Simulation summary

According to DFT-r2SCAN, NbMo₃Co₃ (space group P-6m2, hexagonal) (-1.5% uniaxial strain along [11-20]) has a unit cell dimension c of 4.767 Å, a D_calc of 9.921 g/cm3, an avg. NN distance rNN of 2.450 Å, a minimum first-shell distance around Nb of 2.730 Å, a largest Nb–ligand distance in the first coordination shell of 3.008 Å and an average transverse strain of 0.411 %.

According to DFT-r2SCAN, HfCo₆Ge₆ (space group P6/mmm, hexagonal) (-1.6% biaxial strain in the (10-10) plane) has a unit cell dimension c of 7.557 Å, a D_calc of 9.844 g/cm3, an avg. NN distance rNN of 2.395 Å, a minimum first-shell distance around Co of 2.369 Å, a largest Co–ligand distance in the first coordination shell of 2.605 Å and an out-of-plane strain normal to (10-10) of 1.095 %.

According to DFT-HSE06, Al4SnGeTe2 (space group I-4) (-1.2% uniaxial strain along [110]) has a unit cell dimension c of 12.33 Å, a D_calc of 4.064 g/cm3, an avg. NN distance rNN of 2.553 Å, a minimum first-shell distance around Ge of 2.462 Å, a largest Ge–ligand distance in the first coordination shell of 2.468 Å and an average transverse strain of 0.285 %.

At the DFT-r2SCAN level, barium orthovanadate (space group R-3m, rhombohedral) (-1% uniaxial strain along [1-100]) shows a unit cell dimension c of 21.39 Å, a D_calc of 5.176 g/cm3, an avg. NN distance rNN of 1.932 Å, a minimum first-shell distance around V of 1.704 Å, a largest V–ligand distance in the first coordination shell of 1.720 Å and an average transverse strain of 0.302 %. Measurements on unstrained Ba3V2O8 (R-3m) find a = 5.785, c = 21.317 Å (powder X-ray diffraction). Measurements on unstrained Ba3V2O8 (hexagonal, R-3m) find a density of 5.14 g/cm³ (298 K).

At the DFT-PBEsol level, KErO₂ (space group R-3m, rhombohedral) (+1.6% uniaxial strain along [0001]) shows a unit cell dimension c of 18.70 Å. As measured, unstrained KErO2 (α-NaFeO2 type, R-3m) has a = 3.43, c = 18.58 Å (X-ray powder diffraction).

According to DFT-PBEsol, Cr₈Co (space group I4/mmm, tetragonal) (-2.4% uniaxial strain along [100]) has a unit cell dimension c of 2.836 Å, a D_calc of 7.971 g/cm3, an avg. NN distance rNN of 2.410 Å, a minimum first-shell distance around Cr of 2.395 Å, a largest Cr–ligand distance in the first coordination shell of 2.445 Å and an average transverse strain of 0.704 %.

According to r2SCAN+D3(BJ), Sn₃PtS₈ (space group P-3m1, trigonal) (remark: doubtful) has a unit cell dimension c of 22.99 Å.

According to DFT-r2SCAN, CeNi₂P₂ (space group I4/mmm, tetragonal) (-0.8% biaxial strain in the (100) plane) has a unit cell dimension c of 9.252 Å, a D_calc of 7.429 g/cm3, an avg. NN distance rNN of 2.414 Å, a minimum first-shell distance around P of 2.265 Å, a largest P–ligand distance in the first coordination shell of 2.332 Å and an out-of-plane strain normal to (100) of 0.578 %.

At the DFT-r2SCAN level, CuAl2-type iron digermanide (+3% uniaxial strain along [100]) shows a unit cell dimension c of 4.893 Å, a D_calc of 7.561 g/cm3, an avg. NN distance rNN of 2.527 Å, a minimum first-shell distance around Fe of 2.446 Å, a largest Fe–ligand distance in the first coordination shell of 2.598 Å and an average transverse strain of -0.143 %. Experiment gives unstrained FeGe2 (tetragonal, I4/mcm) a density of 7.7 g/cm³. Experiment gives unstrained FeGe2 (C16 type, I4/mcm) a = 5.911, c = 5.001 Å.

At the DFT-PBEsol level, RbAgBr₃ (space group I4/m, tetragonal) (+2% uniaxial strain along [100]) shows a unit cell dimension c of 10.56 Å, a D_calc of 4.785 g/cm3, an avg. NN distance rNN of 2.800 Å, a minimum first-shell distance around Rb of 3.651 Å, a largest Rb–ligand distance in the first coordination shell of 3.862 Å and an average transverse strain of -0.789 %.

According to DFT-r2SCAN, Cu₃AsS₄ (space group I-42m, tetragonal) (-2.4% biaxial strain in the (100) plane) has a unit cell dimension c of 10.22 Å, a D_calc of 4.607 g/cm3, an avg. NN distance rNN of 2.252 Å, a minimum first-shell distance around S of 2.244 Å, a largest S–ligand distance in the first coordination shell of 2.290 Å and an out-of-plane strain normal to (100) of 2.922 %. When unstrained Cu3AsS4 (I-42m) is measured, c = 10.44 Å. When unstrained Cu3AsS4 (luzonite, I-42m) is measured, the density is 4.4 g/cm³.

According to DFT-HSE06, BaPbAl₄S₈ (space group P422, tetragonal) (-3% biaxial strain in the (100) plane) has a unit cell dimension c of 5.731 Å, a D_calc of 3.570 g/cm3, an avg. NN distance rNN of 2.366 Å, a minimum first-shell distance around Al of 2.239 Å, a largest Al–ligand distance in the first coordination shell of 2.249 Å and an out-of-plane strain normal to (100) of 2.410 %.